Computed values

Ga4In2P3As3 in #8
functional: GFN1-xTB (tight binding)
incompressibility: 67 GPa

delafossite CoPdO2, neutral vacant Pd site (Va_Pd), 28-atom host supercell
functional: DFT-PBE
remark: doubtful
mean density of states in a window of roughly ±0.4 eV centred on E_F: 0.454 states/eV per atom

ordered Hf0.25Zr0.75C in #221, Ti at the Zr position (Ti_Zr), substitution level 1/12
functional: DFT-PBEsol
mean density of states in a window of roughly ±0.4 eV centred on E_F: 0.155 states/eV per atom

h-MgO in P63/mmc, (10-10) surface, 12.1 Å film
functional: DFT (LDA)
ionisation energy: 5.57 eV
experimental value: MgO (Fm-3m): ionisation energy = 9.1 eV (UPS)

B20 CoGe(001) slab, 4.6 Å thick
functional: DFT-PBEsol
work function φ: 4.62 eV

Na2WO4 in Fd-3m
functional: optB88-vdW
formation energy: -2.47 eV atom⁻¹
experimental value: formation enthalpy = -1547 kJ/mol

Al5Mo in #167
functional: r2SCAN+rVV10
mean density of states in a window of roughly ±0.4 eV centred on E_F: 0.229 states/eV per atom

Au2LaSi2 in #139, neutral antisite La on the Au sublattice (La_Au), 25-atom host supercell
functional: DFT-PBE
mean density of states in a window of roughly ±0.4 eV centred on E_F: 0.338 states/eV per atom

Sn2Pb2Au in #41
functional: DFT-PBEsol
mean density of states in a window of roughly ±0.2 eV centred on E_F: 0.460 states/eV per atom

ZrHfSi2S2 in #74
functional: BLYP
volume per atom: 17.9 A^3/atom

AuCuSn8 in C222, (010) surface, 5.9 Å film
functional: RPBE
surface energy σ: 0.25 J m⁻²

β-TaNO in P21/c, (001) surface, 7.7 Å film
functional: DFT-PBE
ionisation energy: 6.85 eV

cubic CsPbBr3 in Pm-3m
functional: DFT (r2SCAN)
volume per atom: 41.9 A^3/atom
experimental value: volume = 40.45 Å³/atom (diffraction)

corundum-type In2O3(0001) slab in #167, 7.2 Å thick
functional: DFT (LDA)
ionisation energy: 6.88 eV
experimental value: In2O3 (Ia-3): ionisation energy = 8.15 eV

β-GaN(110) slab, 7.9 Å thick
functional: DFT-PBEsol
electron affinity χ: 4.26 eV
experimental value: GaN (wurtzite, P63mc): electron affinity = 4.2 eV

γ''-FeN(110) slab, 4.4 Å thick
functional: DFT-PBEsol
remark: doubtful
calculated electronic band gap: 0.00 eV